Simulation summary

crystal, symmetry, functional, modulus of elasticity in shear [GPa], Young modulus [GPa], experiment
Zn₃MgSb₄, P2₁, DFT-r2SCAN, 29, 72, -
Sm₃O₄F, R3̄m, DFT-r2SCAN, 55, 147, -
delafossite CuYO₂, R3̄m, DFT-r2SCAN, 37, 101, -
Sc₃NaS₄, R3̄m, r2SCAN+rVV10, 46, 115, -
FeCrB₄, Pmmn, DFT-r2SCAN, 226, 531, -
SnCdBi₂S₅, P3m1, DFT-r2SCAN, 16, 40, -
cuprous ferrite, Pna2₁, r2SCAN+U, 27, 75, -
GaHgLiTe₃, C222₁, r2SCAN+rVV10, 14, 37, -
Cs₂Ge₂Te₅, C2/c, r2SCAN+rVV10, 5, 13, -
chalcopyrite magnesium silicon nitride, -, r2SCAN+rVV10, 106, 267, "MgSiN2 (Pna21): shear modulus = 113 GPa (powder), Young's modulus = 281 GPa (ceramic)"
InNbCs₄P₄, P2₁2₁2, DFT-r2SCAN, 9, 23, -
Sn₂InBr₅, I4/mcm, r2SCAN+rVV10, 11, 26, -
Ti₄Zn₃N₇, R3, DFT-r2SCAN, 57, 154, -
RhHoGe₂, Immm, DFT-r2SCAN, 53, 139, -
LaCuO3, Cmme, r2SCAN+U, 42, 114, -
Ba3Cu2O5, Immm, r2SCAN+U, 47, 121, -